Computed values

Crystal, Space group, System, experimental value, Functional, Remark, Result
SnCSi2O8, P3, -, -, MACE-MPA-0+D3(BJ) (machine-learned potential), -, formation energy -2.12 eV/atom
Ga₂Al₂P₃As, #38, -, -, HSE06@PBE, -, computed band gap 2.00 eV
zinc-blende cadmium selenide, #216, -1% strain applied along the [110] axis, "unstrained CdSe (zincblende, F-43m): band gap 1.7 eV (300 K)", WC, -, computed smallest direct gap 0.475 eV
Cd4Hg4S7Se, Pm, +1% biaxial strain in the (001) plane, -, DFT-PBEsol, -, "energy relative to the unstrained cell 1.200 meV/atom; mean in-plane stress, positive in tension 0.772 GPa"
wurtzite indium antimonide, -, -, -, PET-OMat-S (machine-learned potential), -, lowest optical phonon at the zone centre (negative if imaginary) 31.42 cm⁻¹
ZnSc₂SiO₆, #87, -, -, DFT (LDA), -, lowest optical phonon at the zone centre (negative if imaginary) -302.0 cm⁻¹
2H-SiC, P63mc, -2% biaxial strain in the (11-20) plane, "unstrained SiC (3C (zinc blende), F-43m): highest zone-centre phonon 797.5 cm⁻¹ (292 K, FTIR reflectance)", GFN1-xTB (tight binding), without LO-TO splitting, highest zone-center phonon frequency 760 cm-1
SnMo₂ReS₈, #187, -, -, PBE+D3(BJ), -, net magnetic moment 0.03 μB/atom